Computed values

DFT (PBE) predicts that MnGa4 in Im-3m (remark: doubtful) has a density of states within about 0.4 eV of the Fermi level of 0.349 states/eV per atom.

RPBE gives Bi2TiMoO8 in C2 a theoretical smallest direct gap of 1.726 eV.

MACE-MPA-0 (machine-learned potential) predicts that TaNb7P8 in Fmm2 has a bulk modulus of 197 GPa.

r2SCAN meta-GGA predicts that potassium tungstate in C2/m ((001) plane strained biaxially by +1.6%) has a lowest optical phonon at the zone centre (negative if imaginary) of 37.50 cm⁻¹.

DFT-LDA gives TaNbS5 in P2/m a volume of 23.4 Å³/atom.

HSEsol gives Y2ScAsN4 in Pmm2 (at 8 GPa) a theoretical band gap of 0.00 eV.

RPBE predicts that Fe4WTeO12 in Cmmm has a net moment of 0.25 μB/atom.

r2SCAN meta-GGA gives Ba2Ni5Ge4 in C2/m ((010) plane strained biaxially by +1.6%) a volume of 19.6 Å³/atom.

PET-OMAD-S+D3(BJ) (machine-learned potential) predicts that zinc-blende GaSb in F-43m (remark: without LO-TO splitting) has a top optical phonon of 225 cm-1. In experiments on it, the highest zone-centre phonon is 226 cm⁻¹ (by Raman scattering, on a bulk sample).

DFT (PBE) gives TaIr3O8 in Cmmm (uniaxial [001] strain of -1.5%) a longest distance from Ir to its first shell of neighbours of 2.078 Å and a mean transverse strain of 0.602 %.

DFT (PBE) predicts that K3ErI6 in Fm-3m has a density of states within about 0.2 eV of the Fermi level of 0.853 states/eV per atom, a spin polarisation near the Fermi level of -92.81 % and a largest spin moment on one atom of 2.655 μB.

HSEsol gives In2GaN3 in Imm2 a theoretical smallest direct gap of 1.004 eV.

r2SCAN meta-GGA gives C5Si11 in Pm a volume of 14.3 Å³/atom.

DFT (PBE) predicts that rhombohedral BiFeO3 in R3c has a largest spin moment on one atom of 3.483 μB. In the lab, it shows an ordered moment of 3.75 μB (R3c, for Fe).

r2SCAN meta-GGA predicts that Pt2GeSi in Pmc21 ((001) plane strained biaxially by +3%) has a longest distance from Pt to its first shell of neighbours of 3.068 Å and a strain normal to the (001) plane of -2.799 %.

PBE+D3 predicts that zinc-blende AlAs in F-43m (-1% biaxial strain in the (001) plane) (remark: without LO-TO splitting) has a top optical phonon of 364 cm-1. As measured, unstrained AlAs (zinc blende, F-43m) has a highest zone-centre phonon of 363 cm⁻¹ (Raman).